1T-NbS₂
functional: rev-vdW-DF2
theoretical density: 4.597 g/cm3
nearest-neighbor distance averaged over all atoms: 2.478 angstrom
lattice parameter along the a axis: 3.346 angstrom
length of lattice vector c: 5.851 angstrom
average of the 6 shortest interatomic distances from the Nb site: 2.478 angstrom
measured: NbS2 (P-3m1): a = 3.42, c = 5.938 Å (film, 293 K, synchrotron powder XRD); NbS2 (phase not stated): density 4.4 g/cm³

rock-salt SrO [Fm-3m]
functional: rigid-ion Morse (force field)
speed of sound (longitudinal, polycrystalline): 5.102 km s⁻¹
v_t (polycrystal): 2.868 km s⁻¹
Θ_D (elastic): 369.3 K
measured: longitudinal speed of sound 5.674 km/s (300 K, Hill average of single-crystal elastic constants), transverse speed of sound 3.43 km/s (rock salt, polycrystal), Debye temperature 446 K (rock salt, calorimetric, from very high temperature heat capacity)

tetragonal Ni₃Rh₂ [I4/mmm]
functional: PET-OMat-S (machine-learned potential)
wavenumber of the lowest-lying optical phonon at the Brillouin zone centre (negative if imaginary): 105.4 cm^-1

B2 RuNb [Pm3̄m]
functional: DFT (LDA)
volume: 15 Å³ per atom
measured: volume 16.14 Å³/atom (diffraction)